Computed values

When Bi2I4O13 (P212121) is measured, the volume is 15.62 Å³/atom (163 K, diffraction). We ran r2SCAN on orthorhombic Bi2I4O13 [P212121, #19] and found that its volume per atom is 15.9 Å^3/atom.
We ran r2SCAN on orthorhombic potassium aluminum bromide (KAlBr4) [P212121, #19] and found that its mass per unit volume is 2.92 g/cc, its energy above the lowest-energy combination of other phases is -42 meV atom⁻¹ and its cohesive energy E_c is 3.22 eV atom⁻¹.
When rhombohedral NaP2SbSe6 [R3, #146] is calculated with r2SCAN, the mass per unit volume is 4.07 g/cc and the cohesive energy E_c is 2.96 eV atom⁻¹.
When BaPoO3 [R-3c] is calculated with HSE06, the calculated smallest direct gap is 0.19 eV.
We ran phonons alone in r²SCAN, at 300 K on YIn2 [Cmmm] and found that its electronic mean free path ℓ at T = 300 K calculated with r²SCAN is 8.4 nm.
When monoclinic AlI3Li2Te [Cm, #8] is calculated with r²SCAN+rVV10 (remark: without LO-TO splitting), the highest-frequency Γ mode without LO–TO splitting is 372 1/cm.
When delafossite CuGaO2 (gap: HSE06, wavelength: 589, thickness: 500) is calculated with r²SCAN with independent particles and HSE06's gap, at long wavelengths, the independent-particle refractive index in the long-wavelength limit is 2.13 and the Δn(ω→0) in the IPA is 0.223.
We ran r²SCAN+rVV10 on trigonal gold scandium chloride (Au3ScCl6) [P312, #149] and found that its formation energy is -1.15 eV atom⁻¹.